Simulation summary

Crystal  Space group  System  experiment  Functional  Computed smallest direct gap [eV]
NaAgF2  P4/mmm  -  -  GW (G0W0 from PBEsol)  4.250
Ga4 S2 Se1 Te1  P3m1  -  -  rVV10  0.202
As4 Ga5 Sb1  R3m  -  -  PBE0  1.151
Mg1 O4 Zn3  Cm  -  Mg0.25Zn0.75O (alloy, wurtzite, P63mc): band gap = 3.8 eV (film, 300 K, optical absorption)  HSE  2.963
La2 O6 Sn1 Zn1  P4/mmm  -  -  GGA-PBE  2.514
Ca1 O3 Ti1  Pm3̄m  -  Ca1 O3 Ti1 (orthorhombic perovskite, Pnma): smallest direct gap = 3.5 eV (Gamma-Gamma, approximate)  HSEsol  3.778
Cs1 I6 Na1 Pb2  P4/mmm  -  -  GGA-PBEsol  1.215
double perovskite Ba₂ZnMoO₆  -  -2.25% biaxial strain in the (001) plane, other dimensions held  -  HSE06@PBE  4.283
Ge2 O6 Zr1  C222  -  -  HSEsol  5.743
BaCaTi2O6  I-42m  -  -  PBE0  4.240
Ag3Cl2Br  I4/mmm  -  -  PBE0@PBE  4.806
O4 Si1 Sn1  P2₁  at 1.5 GPa  -  HSE06@PBE  4.209